Simulation summary

tetragonal CaLa5Sn2 [I4/mmm, No. 139]; r2SCAN meta-GGA; ρ_calc: 6.29 g/cm3; E_hull (compound itself excluded from the hull): 37 meV atom⁻¹; atomization energy per atom: 4.06 eV/atom; density of states at the Fermi level: 1.02 per eV per atom
tetragonal Sc2ON [I4_1/amd, No. 141]; DFT (PBEsol); resistivity of a square wire of width 8 nm at 300 K: 20.7 μΩ-cm
monoclinic CaBiO2Br [P2_1/m, No. 11]; r2SCAN+rVV10; calculated minimum direct energy gap: 3.69 eV
chalcopyrite copper gallium telluride; HSE06 hybrid DFT; calculated E_gap: 1.32 eV [observed: band gap = 1.2 eV]
orthorhombic BiHg2F5 [Amm2, No. 38]; HSE06 hybrid DFT; calculated minimum direct energy gap: 4.59 eV
monoclinic InTiTaO6 [P2_1/c, No. 14]; derived from HSE06 and from r2SCAN's bands fitted to HSE06's (with spin-orbit coupling); calculated band-gap energy (incl. SOC): 5.03 eV
rhombohedral Li2ScCu2As2 [R-3m, No. 166]; r2SCAN meta-GGA; electron-phonon resistivity at 300 K: 43.2 μΩ-cm
AgYS2 [I41md]; r2SCAN meta-GGA; enthalpy of formation: -1.54 eV/atom
tetragonal LiCo2P2 [I4/mmm, No. 139]; r2SCAN meta-GGA; enthalpy of formation: -0.62 eV/atom
tetragonal RbF2 [I4/mmm, No. 139]; r2SCAN+rVV10; maximum local magnetic moment: 0.48 μB; saturation magnetic polarisation J_s: 0.00 T; energy of the lowest non-ferromagnetic order relative to the ferromagnetic state: -1 meV per magnetic atom
tetragonal ordered Ga0.5Al0.5Cl2 [I4_1/a, No. 88]; r2SCAN+D4; ρ_calc: 2.50 g/cm3; E_hull (compound itself excluded from the hull): 32 meV atom⁻¹
monoclinic Sb2S3 (antimony trisulfide) [P2_1/m, No. 11]; DFT (PBEsol) (remark: without LO-TO splitting); highest Γ-point phonon frequency: 315 1/cm
IrSbAs [P21/c]; Slack's formula on r2SCAN's elastic constants; Slack-model lattice thermal conductivity κ_L at 300 K: 17.2 W m⁻¹ K⁻¹
cubic Sm3Er3Tl2 [Im-3m, No. 229]; r2SCAN meta-GGA (remark: 4f moments left out); net spin moment: 0.38 Bohr magnetons per atom
cubic LiRhAlSi [F-43m, No. 216]; r2SCAN meta-GGA; ρ_calc: 5.38 g/cm3; atomization energy per atom: 4.46 eV/atom; density of states at the Fermi level: 0.236 per eV per atom
LiZn2BO4 [Pnma]; r2SCAN meta-GGA; m*_DOS,e: 0.41 m_0; smallest principal value of the conduction-band effective mass tensor: 0.40 m_0; effective electron mass m_n* in the direction of largest mass: 0.45 m_0; interband spacing to the next-higher band at the electron band edge: 1.80 eV; hole density-of-states effective mass: 7.47 m_0; hole effective mass in the lightest direction: 2.09 m_0